First-principles data

| Crystal | Symmetry | Method | Volume [Å³/atom] | experimental value |
|---|---|---|---|---|
| CsBi(CO3)2 | P2_1, No. 4 | r2SCAN+rVV10 | 15.3 | - |
| Bi2S3 | R-3m, No. 166 | r2SCAN+rVV10 | 26.2 | Bi2S3 (Pnma): volume = 25.36 Å³/atom (diffraction) |
| CrF2 | P2_1/c, No. 14 | DFT (r2SCAN) | 13.0 | volume = 12.96 Å³/atom (diffraction) |
| Li3Mn5Ni5Ge5 | I-4m2 | DFT (r2SCAN) | 13.0 | - |
| Hf2ZrO3 | P-62m, No. 189 | DFT (r2SCAN) | 12.6 | - |
| Ga3AlTeSe3 | P3m1 | r2SCAN+D4 | 26.2 | - |
| Dy2Ni3B6 | Cmmm, No. 65 | DFT (r2SCAN) | 10.4 | - |
| CuZn2As2O6 | Pbam, No. 55 | r2SCAN+U | 15.6 | - |
| Nb6GaGe | Pm-3, No. 200 | DFT (r2SCAN) | 17.1 | - |
| Tl2Nb2O7 | Ima2, No. 46 | DFT (r2SCAN) | 13.9 | - |
| La9Sc7O24 | P-1, No. 2 | DFT (r2SCAN) | 13.8 | - |
| KAgSe2 | Imma, No. 74 | r2SCAN+rVV10 | 25.4 | - |
| KSrNi2H6 | Fm-3m, No. 225 | DFT (r2SCAN) | 9.7 | - |
| La2SbO | P4/nmm, No. 129 | r2SCAN+rVV10 | 25.7 | - |
| NaAg3Zn2Si2Se8 | P-4, No. 81 | DFT (r2SCAN) | 24.5 | - |
| CaSc3O2N2 | R-3m, No. 166 | DFT (r2SCAN) | 11.8 | - |